Cs4SnGeI11Cl [Cm] / r²SCAN (remark: doubtful: the gap is so narrow that the bands may be inverted) / m_e* 0.26 m_e
monoclinic ordered InSe0.75S0.25 [#8], nanosheet, 1-layer / PBE+D3 (remark: doubtful) / ionisation energy 6.04 eV
hexagonal ordered Zr0.5Ti0.5N [#187], neutral zirconium-site vacancy (V_Zr), 36-atom supercell, referenced to the pure elements / MACE-MPA-0 (machine-learned potential) / ΔE_f 3.32 eV
vacancy-ordered double perovskite Cs2SnI6 / PET-OMat-S (machine-learned potential) / volume 48.8 Å3/atom [experiment: volume = 43.67 Å³/atom (293 K, diffraction)]
orthorhombic PtSi [#62] / DFT-LDA / E_form -0.73 eV per atom [experiment: formation enthalpy = -120 kJ/mol (298.15 K)]
YGa2 [P6/mmm], neutral Y vacancy, 24-atom cell / DFT-LDA / N(E) within ~0.4 eV of E_F 0.485 states/eV per atom
rhombohedral Al6 Ga1 Lu1 O12 [#146] / MACE-MPA-0 (machine-learned potential) / volume 9.4 Å3/atom
RuCuAl2 [P4/mmm], (110) surface, 6.4 Å film / GGA-PBEsol / workfunction 4.81 eV
orthorhombic ordered PtGe0.5Si0.5 [#51], (1 0 0) surface, d_slab = 9.9 Å / LDA (VWN) (remark: doubtful: it includes the strain energy of another functional's geometry) / γ_surf 0.94 J m-2
tetragonal Cl4 Cs2 In1 Li1 [#99], substitutional selenium impurity at the chlorine site (Se_Cl) (next to 1 Li), 1 out of 16 / SCAN / M_tot per cell 1 Bohr magnetons / maximum local spin moment 0.525 Bohr magnetons
hexagonal Sc1 Y1 [#187], -2.4% biaxial strain in the (0001) plane / GGA-PBEsol / N(E) within ~0.4 eV of E_F 1.698 states/eV per atom
Ga4SeS3 [Cm], sheet, 2 layers / r2SCAN+rVV10 (remark: doubtful) / ionisation energy 6.12 eV